* GaAl6As6Sb (Cm), neutral Al_As (site 2 of 6), 42-site supercell: DFT-HSE06 net spin magnetisation per cell 2 μB, maximum local spin moment 0.157 μB
* La2ScTe2S2 (I4/mmm), neutral Te_S, 35-site supercell: DFT-HSE06 average DOS within approximately ±0.4 eV of the Fermi level 0.436 states/eV per atom
* ordered HfSe1.8Te0.2 (P3m1), Sb_Se (site 1 of 9), 1 out of 27: rVV10 substitution energy 2.54 eV
* TiNiSb (F-43m): PBEsol+DMFT maximum long-time d-shell magnetic moment in the paramagnetic phase 0.334 μB, max. d-shell μ_inst 1.675 μB, effective mass enhancement 1.313
* Ru3Co5Ni2 (Cm): DFT-PBEsol calculated density 10.50 g cm⁻³, ⟨d_NN⟩ 2.453 Å, a 15.43 Å, lattice parameter b 2.561 Å, cell parameter along the c axis 5.961 Å, conventional unit cell angle β 106.2 degrees
* Mn2Fe2PdNi3(110) slab (P4/mmm), 9.3 Å thick: DFT-PBEsol work function φ 4.58 eV
* Pb3O4 (Pbam), Hf_Pb (site 1 of 2), 1 out of 12: DFT-HSE06 theoretical max. energy gap near E_F 1.940 eV, theoretical energy separation between the highest filled and lowest empty states 1.940 eV [experimental value: undoped Pb3O4 (P42/mbc): band gap = 2.1 eV (powder, optical)]
* delafossite CuInO2 (R-3m), Na_Cu, 1 out of 13: DFT-HSE06 (remark: doubtful: it includes the strain energy of another functional's geometry) substitution energy -1.17 eV
* Mo2CoNiSi2 (R3m): r2SCAN+rVV10 average DOS within approximately ±0.2 eV of the Fermi level 0.928 states/eV per atom
* Hf5Te4 (I4/m), Cl_Te, 1 out of 12: r2SCAN+D3(BJ)-ATM substitution energy 0.49 eV
* Mg2Hg2TeSe3 (Pm): WC ΔE_f -0.68 eV/atom
* Mn2FeCo7 (P1): DFT-PBEsol average distance from Co to its 8 nearest neighbors 2.418 Å
* PdAu9Ag2 (P4/mmm), neutral Pd_Ag, 24-site supercell: DFT (LDA) average DOS within approximately ±0.4 eV of the Fermi level 0.310 states/eV per atom
* Hg4SSe3 (Pmm2), neutral Se-on-S antisite, 32-atom cell, from the pure elements: PET-OMat-S+D3(BJ) (machine-learned potential) defect formation enthalpy ΔH_f 0.07 eV
* Zr4Rh4InGa3 (Imm2): PET-MAD-S 1.6 (machine-learned potential) shear modulus (VRH average) 43.27 GPa, VRH Young's modulus 117.8 GPa, maximum phonon frequency at Γ (simulation cell) 253.8 cm^-1, E_mix (ref. ZrRhGa and ZrRhIn, both P-6m2) 4.201 meV/atom, Poisson's ratio ν_H in the Hill approximation 0.361, polycrystalline longitudinal elastic wave velocity v_l 4.768 km/s
* Pb2CdSe3 (P-3m1), neutral Pb_Cd, 24-atom host supercell, chemical potentials taken from the elemental phases: PET-OMat-S (machine-learned potential) defect formation enthalpy ΔH_f -0.04 eV